{"formula": "Sn2PtSe6", "sg": "P-3m1", "case": "at 3 GPa", "xc": "PET-OMat-S+D3(BJ) (machine-learned potential)", "volume [Å³ per atom]": 21.9}
{"formula": "C", "sg": "Fd-3m", "experiment": "band gap = 5.5 eV (diamond)", "xc": "LDA", "calculated band gap [eV]": 4.08}
{"formula": "ScNbO₄", "sg": "Cmmm", "case": "-2.4% isotropic strain within the (010) plane", "xc": "MACE-MPA-0 (machine-learned potential)", "energy relative to the unstrained cell [meV/atom]": 24.26, "mean in-plane stress, positive in tension [GPa]": -13.83}
{"formula": "MgSnZn₂O₄", "sg": "P4̄2m", "case": "at 4 GPa", "xc": "WC", "remark": "doubtful", "hole mass (harmonic mean over directions) [m_e]": 1.641}
{"formula": "NbAg", "sg": "Pm3̄m", "xc": "PBE", "density of states within about 0.2 eV of the Fermi level [states/eV per atom]": 0.869, "mean Fermi velocity [10⁵ m/s]": 3.556}
{"formula": "GaAl₅PAs₅", "sg": "Cm", "xc": "MACE-MPA-0 (machine-learned potential)", "formation energy [eV per atom]": -0.48}
{"formula": "SrTl", "sg": "Pm3̄m", "case": "+2.4% biaxial (001) strain at constant perpendicular cell length", "xc": "PBE", "density of states within about 0.2 eV of the Fermi level [states/eV per atom]": 0.588, "mean Fermi velocity [10⁵ m/s]": 7.692, "energy relative to the unstrained cell [meV/atom]": 8.162, "mean in-plane stress, positive in tension [GPa]": 1.370}
{"formula": "TiMoSi₂", "sg": "Pmm2", "xc": "r2SCAN", "lattice constant a [Å]": 3.119, "lattice constant b [Å]": 4.002, "lattice constant c [Å]": 4.650, "density [g/cm³]": 5.721, "mean distance to the nearest neighbour [Å]": 2.611}
{"formula": "GeSi₅C₅Sn", "sg": "Cm", "xc": "PBEsol", "lattice constant a [Å]": 12.29, "lattice constant b [Å]": 3.231, "lattice constant c [Å]": 7.912, "density [g/cm³]": 4.287, "mean distance to the nearest neighbour [Å]": 1.962, "β of the conventional cell [°]": 105.1}
{"formula": "Al₂AgCu", "sg": "P6̄m2", "xc": "PBE", "calculated band gap [eV]": 0.00}
{"formula": "WSTe", "sg": "R3m", "case": "+0.5% isotropic strain within the (0001) plane", "xc": "PBE+D3(BJ)", "calculated smallest direct gap [eV]": 1.456}
{"formula": "Li3N-type Na₃N", "case": "shear strain of +3.38% between the [0001] and [11̄00] directions", "xc": "PBEsol", "remark": "doubtful", "density of states within about 0.2 eV of the Fermi level [states/eV per atom]": 0.101}